First-principles data

A sheet of GaS was studied in GGA-PBE, where its valence band maximum below the vacuum level equals 6.22 eV.

orthorhombic Ge6S5Se in Amm2 (at 1 GPa) was studied in GGA-PBEsol, where its atomic volume equals 19.1 Å³ per atom.

Within GGA-PBE, orthorhombic zirconium orthosilicate in Cmmm is found to have an atomic volume of 10.6 Å³ per atom. As measured, ZrSiO4 (I41/amd) has a volume of 10.94 Å³/atom (diffraction).

Within HSE, orthorhombic Hf2ZrTiO8 in Pmm2 (at 15 GPa) is found to have a calculated band-gap energy of 3.92 eV.

Within PET-OMat-S (machine-learned potential), monoclinic YSc3AlN5 in Cm is found to have a bulk elastic modulus of 183 GPa.

A 2D sheet of molybdenum(IV) selenide was studied in PBE0@PBE, where its calculated minimum direct band gap equals 2.738 eV.

hexagonal Ti3Co3Ge2Si in P-62m (+1% biaxial strain in the (0001) plane) was studied in GGA-PBE, where its calculated band-gap energy equals 0.00 eV.

tetragonal TiFeCoCu in P4mm was studied in GGA-PBE, where its average DOS within approximately ±0.2 eV of the Fermi level equals 0.735 states/eV per atom, its Fermi-surface average of vF equals 2.076 10⁵ m/s, its spin polarization near EF equals -45.69 % and its maximum atom-resolved spin moment equals 1.946 μ_B.

Within PET-OMAD-S (machine-learned potential), CoNiSi4 in R-3m (-1.6% biaxial strain in the (11-20) plane) is found to have an atomic volume of 12.5 Å³ per atom.

Within LAK, SnGeS4 in Cmmm is found to have an E_form of -0.17 eV per atom.

Within GGA-PBEsol, monoclinic Pd2Ni5 in C2/m (spins ferromagnetic) is found to have an average DOS within approximately ±0.2 eV of the Fermi level of 1.635 states/eV per atom, a spin polarization near EF of -79.72 % and a maximum atom-resolved spin moment of 0.716 μ_B.

Within PET-OMat-S (machine-learned potential), monoclinic HfTa2Mo3C6 in Pm is found to have a bulk elastic modulus of 293 GPa.